Computed values

Within PET-OMat-S (machine-learned potential), NbW2PdSi5 [Cm] is found to have an average volume per atom of 14.5 Å3/atom.

Within DFT-PBEsol, CdPd2Pt [C2/m] (+0.75% biaxial strain in the (100) plane) is found to have an average volume per atom of 15.7 Å3/atom.

Within DFT-PBEsol, indium mononitride (-1.5% biaxial strain in the (11-20) plane) is found to have an a-axis length of 3.512 angstrom, a c of 5.630 angstrom, a ρ of 7.012 g/cm^3, an average nearest-neighbor distance ⟨dNN⟩ of 2.145 angstrom, a smallest first-neighbour distance of indium of 2.145 angstrom and a maximum distance from In to its first-shell neighbors of 2.153 angstrom. Experiment gives unstrained InN (P63mc) a = 3.533, c = 5.693 Å (300 K) and a density of 6.81 g/cm³ (298 K).

Within DFT-PBE, Na3CuCl4 [P-43m] (on the lattice of Na3CuBr4) is found to have a lowest zone-center optical phonon frequency (negative if imaginary) of 37.51 cm^-1 and a relative permittivity εr (electronic contribution, averaged over directions) of 2.385.

Within DFT-PBE, gallium monophosphide (on the lattice of InP) is found to have an incompressibility of 19 GPa. In experiments on unstrained GaP (zincblende, F-43m), the bulk modulus is 87.4 GPa (EXAFS).

Within DFT-r2SCAN, Mo5W3N8 [C2/m] is found to have a smallest first-neighbour distance of tungsten of 2.153 angstrom and a maximum distance from W to its first-shell neighbors of 2.191 angstrom.

Within SevenNet-l3i5 (machine-learned potential), lanthanum silver oxysulfide [I-4m2] is found to have an average volume per atom of 20.5 Å3/atom. In experiments on LaAgOS (P4/nmm), the volume is 18.53 Å³/atom (diffraction).

Ru2WVO8 [Cmmm] (on the lattice of Hf2WVO8) was studied in optB88-vdW, where its total magnetic moment per atom equals 0.00 μB per atom.

Within vdW-DF-cx, PbInPt5 [P4/mmm] is found to have an average volume per atom of 18.2 Å3/atom.

CsHSO4 [P21/c] was studied in DFT-PBE, where its smallest first-neighbour distance of oxygen equals 1.030 angstrom and its maximum distance from O to its first-shell neighbors equals 1.550 angstrom.

InSc2Y3N6 [P2/m] was studied in DFT-PBE, where its orientationally averaged effective hole mass (harmonic average) equals 0.479 m₀.

Zn3B2Ge3C2 [P-6m2] was studied in PET-OMat-S (machine-learned potential), where its enthalpy of formation equals 0.68 eV atom⁻¹.